DFT results

compound, space group, case, theory, remark, result, lab value
Cu₂MnSiS₄, No. 31, -, r2SCAN, without LO-TO splitting, ω_max(Γ) 512 cm^-1, -
Nb₃SeS₃, No. 176, -, r²SCAN+rVV10, -, "a-axis plasma energy ħω_p 0.79 eV; plasma frequency ωp along b 0.79 eV; ħω_p,c 2.58 eV; maximum plasma frequency over all directions 2.58 eV", -
scandium oxide, No. 167, (011̄2) surface, r2SCAN, -, ionisation energy 5.59 eV, -
Y₃InO₆, No. 148, -, "r²SCAN, of the electrons alone, at long wavelengths", -, birefringence 0.020; index of refraction (n) 1.949, -
RhPb2, I4/mcm, -, r2SCAN, -, net spin moment 0.00 μ_B/atom, -
Al4C2SeS, P3m1, (10-12) surface, r2SCAN, -, surface energy per unit area 0.90 J/m^2, -
zinc-blende magnesium sulfide, -, -, HSE06, -, average volume per atom 22.7 Å³/atom, MgS (Fm-3m): volume = 17.61 Å³/atom (diffraction)
Nb2AsO6F, Imma, (101) surface, r2SCAN, perhaps lowered by a distortion, surface energy per unit area 0.22 J/m^2, -
LaSiBO5, P31, -, HSE06, -, calculated direct band gap 7.18 eV; calculated band-gap energy (incl. SOC) 7.18 eV, -
V2SiO5, P-1, -, r2SCAN, the magnetic order is undecided, net spin moment 0.00 μ_B/atom, -
Ti₄GeN₃, No. 194, -, "r²SCAN+DMFT at 600 K with no U on the anions, paramagnetic, from the conductivity under 0.5 eV", -, plasma energy from the DMFT conductivity integrated up to 0.5 eV 4.80 eV, -
CaHoV2O6, Pc, -, r²SCAN+U, -, ρ 6.12 g/cm³; E_compound − E_competing phases -3 meV/atom, -